{"compound": "Hg7O3Cl2", "space_group": "Pbcm", "system": "+2% biaxial strain in the (001) plane", "method": "CHGNet 0.3.0 (machine-learned potential)", "volume [Å³/atom]": 25.7, "measured": "unstrained Hg7O3Cl2 (Pbcm): volume 22.09 Å³/atom (diffraction)"}
{"compound": "Rh3Mo2", "space_group": "I4/mmm", "method": "TM", "remark": "doubtful: it includes the strain energy of another functional's geometry", "E_f [eV atom⁻¹]": 0.09}
{"compound": "IrZr3", "space_group": "Pm-3n", "method": "MACE-MPA-0 (machine-learned potential)", "remark": "doubtful: the cell is unstable against strain in DFT", "elastic constant C11 [GPa]": 181.1, "elastic constant C12 [GPa]": 122.9, "elastic constant C44 [GPa]": -11.90}
{"compound": "15R-ZnS", "system": "+1.5% uniaxial strain along [0001], other dimensions held", "method": "DFT-HSE06", "computed E_gap [eV]": 3.25, "measured": "unstrained ZnS (phase not stated): band gap 3.54 eV (bulk)"}
{"compound": "Mn6Mo3CrV2", "space_group": "I4mm", "system": "at 3 GPa", "method": "DFT-PBEsol", "electronic density of states near the Fermi level (within about 0.4 eV) [states/eV per atom]": 1.073}
{"compound": "Ga2Al8P4Sb5As", "space_group": "C2", "system": "+1% biaxial strain in the (001) plane", "method": "CHGNet 0.3.0 (machine-learned potential)", "E_strain [meV atom⁻¹]": 0.777, "mean in-plane stress (negative in compression) [GPa]": 0.439}
{"compound": "Zr2Ta2NbNi", "space_group": "C2/m", "method": "BLYP", "remark": "doubtful: the average over energy may be far from the value at the Fermi level itself, and can even change the other way", "electronic density of states near the Fermi level (within about 0.2 eV) [states/eV per atom]": 1.026}
{"compound": "BaCrF6", "space_group": "R-3m", "system": "spins alternating (10-10) planes", "method": "SOGGA", "computed E_gap [eV]": 0.00}
{"compound": "rocksaline MoMgN2", "system": "-1.5% biaxial strain in the (0001) plane", "method": "optB88-vdW", "electron effective mass m* [m₀]": 0.70}
{"compound": "corundum-type Mg4Ta2O9", "space_group": "P-3c1", "system": "P-3c1 order with 50% unlike pairs", "method": "DFT-PBEsol", "volume [Å³/atom]": 10.8, "measured": "Mg4Ta2O9 (P-3c1): volume 10.82 Å³/atom (diffraction)"}
{"compound": "ThCr2Si2-type Co2LaSi2", "method": "DFT (LDA)", "electronic density of states near the Fermi level (within about 0.4 eV) [states/eV per atom]": 0.788}
{"compound": "AlAsSiS", "space_group": "P3m1", "method": "sX-LDA", "computed E_gap [eV]": 1.36}